| compound | space group | case | method | result | experiment |
|---|---|---|---|---|---|
| strontium aluminum niobate (Sr2AlNbO6) | Fm-3m | +3% equibiaxial strain in (001), other strain components zero | AM05 | calculated minimum direct band gap 2.934 eV | - |
| SnBiTe3 | R-3 | - | HSE06+D3(BJ) | calculated minimum direct band gap 0.432 eV | - |
| CoAlCl6 | C2/m | - | optB88-vdW | calculated minimum direct band gap 1.120 eV | - |
| Y2ScGaN4 | Pmm2 | on the lattice of Y2ScInN4 | PBEsol | calculated minimum direct band gap 0.612 eV | - |
| Na2SeS | P63mc | - | HSE06 | calculated minimum direct band gap 1.881 eV; directional harmonic mean hole mass ⟨1/m_h*⟩⁻¹ 0.888 mₑ | - |
| C2H18CdN2O12S2 | P-1 | - | HSE06+D3(BJ) | calculated minimum direct band gap 6.577 eV | - |
| rutile (titania) | - | - | r2SCAN | calculated minimum direct band gap 2.211 eV | smallest direct gap = 3.2 eV (rutile) |
| silver copper sulfide (AgCuS) | Cmcm | ε_biax = -2% in the (001) plane | mBJ | calculated minimum direct band gap 0.464 eV | unstrained AgCuS (room-temperature orthorhombic (beta), Cmc21): band gap = 0.9 eV (optical diffuse reflectance) |